Calculated properties

Formula  Symmetry  Theory  Volume [Å³ per atom]  expt.
MnBi10Te7  C2/m, #12  r2SCAN+rVV10  33.9  -
KSrIrTaO6  F-43m  r²SCAN  12.4  -
Pd2Ni7  Immm, #71  r²SCAN  11.7  -
ordered W0.5Mo0.5O3  R3, #146  r²SCAN  13.5  -
Sc2Nd2BaO7  P4_2/mnm, #136  r²SCAN  14.3  -
CuInSe2  P2/m  r2SCAN+rVV10  23.9  CuInSe2 (I-42d): volume 24.26 Å³/atom (diffraction)
SnIn2Ti7B6N2  P3m1, #156  r²SCAN  11.9  -
Ca3Y3Al2  Im-3m  r²SCAN  29.1  -
MnSbS2Br  C2/m, #12  r2SCAN+rVV10  22.8  volume 23.38 Å³/atom (diffraction)
PtCoMnGe  F-43m, #216  r²SCAN  13.7  -
Al3Hf11B16  P-3m1, #164  r²SCAN  11.9  -
MnP4O11  Cmme  r2SCAN+U+rVV10  15.1  MnP4O11 (P-1): volume 12.91 Å³/atom (diffraction)
W3Ta3Cs2Te4S8  Pmm2, #25  r²SCAN  27.6  -
Li3Ti3V5Co8Ge8  R3m  r²SCAN  13.0  -
CuSiTe  P-3m1, #164  r2SCAN+rVV10  23.0  -
Pa2Sr2O7  Fd-3m, #227  SCAN  16.4  -
SnW5V  I4/mmm, #139  r²SCAN  16.8  -
In15CuTe8S16  Cm, #8  HSEsol  31.0  -
ReSrO4  P2_1/c, #14  r²SCAN  14.4  -
Sn9Te8  P4/m, #83  r2SCAN+rVV10  33.4  -
Li2MgGeSe4  P21  r2SCAN+rVV10  24.1  -
W6Sc2CsSi6N18  C2/m, #12  r²SCAN  12.5  -
Au3Fe4LaO12  Im-3, #204  r2SCAN+U  11.1  -
BaPdS2  I41/amd  r2SCAN+rVV10  22.9  -